{"formula": "LaPtSi", "sg": "I4_1md, No. 109", "xc": "HSEsol", "D(E) averaged from about 0.2 eV below to about 0.2 eV above EF [states/eV per atom]": 0.482}
{"formula": "RbSnAs", "sg": "R3m", "xc": "DFT-PBEsol", "computed smallest direct gap [eV]": 0.397}
{"formula": "KLiTe", "sg": "P-6m2, No. 187", "xc": "DFT-r2SCAN", "mean atomic volume [Å³/atom]": 32, "experiment": "KLiTe (P4/nmm): volume 30.12 Å³/atom (diffraction)"}
{"formula": "silver tetraiodocadmate (Ag2CdI4)", "sg": "P-42m, No. 111", "xc": "optB88-vdW", "mean atomic volume [Å³/atom]": 39}